{"compound": "LuFeAl₂", "space_group": "Cmcm, no. 63", "system": "double counting: fixed, bands: pbesol, kelvin: 600", "method": "PBEsol+DMFT at 600 K with a fixed double counting, paramagnetic", "band gap of the paramagnetic state from DMFT [eV]": 0.0, "DMFT mass enhancement": 1.47, "coefficient of the T-linear electronic heat capacity per formula unit in DMFT [mJ/(mol K²)]": 14.4, "largest dynamically screened local magnetic moment along a single axis in the paramagnetic phase (DMFT) [Bohr magnetons]": 0.60, "largest DMFT instantaneous on-site magnetic moment (z component) [Bohr magnetons]": 1.79}
{"compound": "Na2TeI6", "space_group": "Fddd", "method": "r²SCAN+rVV10", "E_form [eV per atom]": -0.72}
{"compound": "Sb₂As₂Te₃", "space_group": "R3̄m, no. 166", "method": "r²SCAN+D4", "E_form [eV per atom]": -0.01}
{"compound": "Co₂Ga₂Al", "space_group": "P3̄m1, no. 164", "method": "r²SCAN", "remark": "the magnetic order is undecided", "magnetic moment per atom [μ_B/atom]": 0.23}
{"compound": "TaFe₃", "space_group": "R3̄m, no. 166", "method": "r²SCAN", "theoretical density [g/cm³]": 11.09, "decomposition energy ΔEd (compound minus competing phases) [meV/atom]": 74, "atomisation energy per atom [eV per atom]": 5.48, "N(EF) [per eV per atom]": 0.64}
{"compound": "D03 Fe₃Ga", "system": "double counting: fixed, bands: r2scan, kelvin: 600", "method": "r²SCAN+DMFT at 600 K with a fixed double counting", "magnetic-ion contribution to the states at the poorer edge of the DMFT gap (0 if there is no gap or a wide band sets it) [%]": 0.00, "DMFT average long-lived local moment per Fe atom [Bohr magnetons]": 1.39}
{"compound": "SnRu2Se4", "space_group": "P21/c", "method": "r²SCAN+rVV10", "volume [Å³/atom]": 20.0}
{"compound": "LaCr3As3", "space_group": "R3m", "method": "r²SCAN+rVV10", "theoretical density [g/cm³]": 6.19, "decomposition energy ΔEd (compound minus competing phases) [meV/atom]": 139, "atomisation energy per atom [eV per atom]": 4.14, "N(EF) [per eV per atom]": 0.36}
{"compound": "Cs₂MgTe₂ (010)", "space_group": "Ibam, no. 72", "method": "r²SCAN+rVV10", "E_surf [J m⁻²]": 0.18}
{"compound": "CoPd₅Si₂ (110)", "space_group": "Pmc2₁, no. 26", "method": "r²SCAN", "work function φ [eV]": 4.75}
{"compound": "Fe2HfSe4", "space_group": "P4122", "method": "r²SCAN+rVV10", "magnetic moment per atom [μ_B/atom]": 0.00}
{"compound": "VWB₂", "space_group": "I4₁md, no. 109", "method": "r²SCAN", "E_form [eV per atom]": -0.70}
{"compound": "ZnHfRuO₆", "space_group": "P2/c, no. 13", "method": "r²SCAN", "E_form [eV per atom]": -1.98}
{"compound": "manganese ferrite", "space_group": "Imma, no. 74", "system": "transition: Curie", "experimental value": "MnFe2O4 (spinel, Fd-3m): Curie temperature = 573 K (about 80% normal spinel)", "method": "HSE06 fit to orders, Monte Carlo", "TC from Jij fitted to HSE06 energies of spin configurations [K]": 759}
{"compound": "L10 iron palladium", "space_group": "P4/mmm, no. 123", "experimental value": "Fe0.5Pd0.5 (alloy, Fm-3m): saturation moment per atom = 1.604 μB", "method": "OFR2", "magnetic moment per atom [μ_B/atom]": 1.66}
{"compound": "CdSnSb₂", "space_group": "P2₁/c, no. 14", "method": "r²SCAN+rVV10", "theoretical density [g/cm³]": 6.15, "decomposition energy ΔEd (compound minus competing phases) [meV/atom]": 118, "atomisation energy per atom [eV per atom]": 2.51, "N(EF) [per eV per atom]": 0.26}
{"compound": "Ru₂Pd₃Sb₅", "space_group": "Pnma, no. 62", "method": "r²SCAN+rVV10", "volume [Å³/atom]": 19.3}
{"compound": "Cs₂CuGaI₆", "space_group": "Pm, no. 6", "method": "r²SCAN+rVV10", "theoretical density [g/cm³]": 4.57, "atomisation energy per atom [eV per atom]": 2.71}
{"compound": "Tl₂RaGeTe₄", "space_group": "I4̄2m, no. 121", "method": "HSE", "calculated bandgap energy [eV]": 0.92}
{"compound": "Co₈GeS₈", "space_group": "Fm3̄m, no. 225", "system": "double counting: fixed, bands: r2scan, kelvin: 600", "method": "r²SCAN+DMFT at 600 K with a fixed double counting, paramagnetic", "band gap of the paramagnetic state from DMFT [eV]": 0.0, "DMFT mass enhancement": 1.43, "coefficient of the T-linear electronic heat capacity per formula unit in DMFT [mJ/(mol K²)]": 43.0, "largest dynamically screened local magnetic moment along a single axis in the paramagnetic phase (DMFT) [Bohr magnetons]": 0.22, "largest DMFT instantaneous on-site magnetic moment (z component) [Bohr magnetons]": 1.46}
{"compound": "Sr3Co2Ni4P6", "space_group": "Immm", "system": "(130) surface", "method": "r²SCAN", "E_surf [J m⁻²]": 0.80}
{"compound": "Fe₉O₁₄", "space_group": "P1̄, no. 2", "method": "r²SCAN+U", "volume [Å³/atom]": 10.2}
{"compound": "Fr₃NiFe₂O₆", "space_group": "P3̄, no. 147", "method": "r²SCAN+U", "shear modulus [GPa]": 25, "elastic modulus (E) [GPa]": 68}
{"compound": "ZnW₂O₅", "space_group": "R3m, no. 160", "method": "r²SCAN", "E_form [eV per atom]": -1.97}
{"compound": "InGe₂", "space_group": "P3̄, no. 147", "method": "r²SCAN", "E_form [eV per atom]": 0.03}
{"compound": "Ta9Ir2Cu", "space_group": "P-3c1", "method": "r²SCAN", "shear modulus [GPa]": 115, "elastic modulus (E) [GPa]": 296}
{"compound": "Ni3BiN", "space_group": "Pm-3m", "method": "r²SCAN+rVV10", "theoretical density [g/cm³]": 10.81, "decomposition energy ΔEd (compound minus competing phases) [meV/atom]": 117, "atomisation energy per atom [eV per atom]": 4.31, "N(EF) [per eV per atom]": 0.16}
{"compound": "Hf₂ON₂", "space_group": "C2/m, no. 12", "method": "HSE", "calculated bandgap energy [eV]": 3.31}
{"compound": "CsCl-type VMn", "method": "r²SCAN", "shear modulus [GPa]": 81, "elastic modulus (E) [GPa]": 187}
{"compound": "TiTaCo6", "space_group": "Fm-3m", "system": "(331) surface", "method": "r²SCAN", "E_surf [J m⁻²]": 2.77}
{"compound": "LiCuAl₂S₄", "space_group": "I4̄, no. 82", "method": "r²SCAN", "volume [Å³/atom]": 18.9}
{"compound": "Th₂N₂Te (001)", "space_group": "I4/mmm, no. 139", "system": "differently terminated", "method": "r²SCAN+rVV10", "remark": "may be polar", "E_surf [J m⁻²]": 1.75}